[AM05+SOC] inverse perovskite SnCa3O, [111] axis strained uniaxially by -4.5%: mean atomic volume = 21.3 A^3/atom [observed: unstrained SnCa3O (Pm-3m): volume = 22.59 Å³/atom (diffraction)]
[PET-OMat-S (machine-learned potential)] hexagonal ZnHf2C (P6_3/mmc) (remark: without LO-TO splitting): highest-frequency Γ mode without LO–TO splitting = 591 cm-1